DFT results

crystal  space group  experiment  theory  shear modulus of elasticity [GPa]  Young's modulus E [GPa]
HfZr2Se6  P-3m1  -  r2SCAN+rVV10  24  59
ScSnTe3  P21/m  -  r2SCAN+rVV10  13  34
Ti2Ta4Al7  R-3m, no. 166  -  r2SCAN meta-GGA  98  240
BaSrCuSi  R3m  -  r2SCAN meta-GGA  11  27
NiPtGe2  P2_1/m, no. 11  -  r2SCAN meta-GGA  65  172
Hf2S  P6_3/mmc, no. 194  -  DFT (PBEsol)  80  201
Sc5W2C7  Cmmm, no. 65  -  r2SCAN+rVV10  112  281
Sn2Te3  R-3m  -  r2SCAN+rVV10  8  23
Sc4Hf3O12  P-1, no. 2  -  r2SCAN meta-GGA  82  217
Ni3Sn4  C2/m, no. 12  shear modulus = 50 GPa (293 K, from Young's modulus and Poisson's ratio measured in compression), Young's modulus = 133.3 GPa (monoclinic)  DFT (PBEsol)  55  143
Rh18Zn10GeB8  P4/mbm, no. 127  -  r2SCAN meta-GGA  86  228
Zr3TaN2  P21/m  -  r2SCAN meta-GGA  107  273
Th2C2S  C2/c, no. 15  -  r2SCAN meta-GGA  59  150
Ba3Bi2O8  R-3m, no. 166  -  r2SCAN meta-GGA  21  56
Ni16Ti7SbO32  P-43m, no. 215  -  DFT (PBEsol)  52  142
BaMg8Al4  I4/mmm, no. 139  -  r2SCAN meta-GGA  33  79
YGaS3  Cmcm  -  r2SCAN+rVV10  30  79
ordered In1.75Ga0.25O3  C2/c, no. 15  -  r2SCAN meta-GGA  68  179
Zn5Al2S8  C2  -  r2SCAN meta-GGA  33  86
B20 PtAl  -  -  r2SCAN meta-GGA  83  219
Pd4ZnSi  Pnma, no. 62  -  r2SCAN meta-GGA  48  130
eta-carbide W3Mn3C  -  -  r2SCAN meta-GGA  143  349
Ni2TiSi  Pnma, no. 62  -  r2SCAN meta-GGA  85  222
Ga5As3Te3  Pc, no. 7  -  r2SCAN+rVV10  33  82